Calculated properties

Crystal	System	Method	Atomic volume [Å^3/atom]	observed
NaCl-type silver chloride	initial structure: P21/m	PBE+D3(BJ)	21.2	volume = 21.33 Å³/atom (diffraction)